DFT results

BLYP run on MnReIr₈ (space group P4/m, #83), parallel spins (remark: doubtful) finished: cell volume per atom = 15 Å³ per atom
MACE-MPA-0 (machine-learned potential) run on LuMn₂Sn₂ (space group I4/mmm, #139) (remark: not the ground state; doubtful: it relaxed to a cell whose proportions differ from the given one's by over 8%) finished: cell volume per atom = 20 Å³ per atom
HSE06+D3 run on As₂SO₂ (space group P1, #1), P1-type order, 44% pairs of dissimilar atoms finished: cell volume per atom = 21 Å³ per atom
DFT-r2SCAN run on NiZnGe₆N₆ (space group Fm3̄m, #225) finished: cell volume per atom = 31 Å³ per atom
DFT-r2SCAN run on Hg₃ZnS₂Te₂ (space group P3m1, #156), under biaxial strain of +2.4% in the (0001) plane finished: cell volume per atom = 30 Å³ per atom
revTPSS run on NaCl-type SnS, pressurized to 4.5 GPa finished: cell volume per atom = 23 Å³ per atom [expt.: SnS (Fm-3m) at ambient pressure: volume 24.39 Å³/atom (diffraction)]
DFT-r2SCAN run on MgCd₃Zn₂S₆ (space group P3m1, #156) finished: cell volume per atom = 23 Å³ per atom
DFT-r2SCAN run on LaCrCl₂F₄ (space group I4/mmm, #139), antiferromagnetic order between adjacent (101) planes finished: cell volume per atom = 23 Å³ per atom
DFT-PBEsol run on Ga₂GeN (space group P6₃/mmc, #194), pressurized to 6 GPa finished: cell volume per atom = 13 Å³ per atom
SOGGA run on Mo₃NbW₂Ag₂ (space group Pmm2, #25), pressurized to 3 GPa finished: cell volume per atom = 16 Å³ per atom
DFT-PBEsol run on NbW₂Mo₄ (space group C2/m, #12), under uniaxial strain of +1.6% in the [001] direction finished: cell volume per atom = 16 Å³ per atom
DFT-r2SCAN run on K₄Na₂AsBi (space group P6̄m2, #187) finished: cell volume per atom = 36 Å³ per atom
DFT-PBEsol run on NbN (space group Fm3̄m, #225), pressurized to 1.5 GPa finished: cell volume per atom = 10 Å³ per atom [expt.: NbN (Fm-3m) at ambient pressure: volume 10.57 Å³/atom (diffraction)]
rev-vdW-DF2 run on ordered P₂Te₁.₅S₁.₅ (space group Cm, #8) finished: cell volume per atom = 23 Å³ per atom
MEAM (force field) run on Fe₅Co (space group P2/m, #10) finished: cell volume per atom = 12 Å³ per atom
PET-OMat-S (machine-learned potential) run on In₄NP₂As (space group I4̄2m, #121) finished: cell volume per atom = 24 Å³ per atom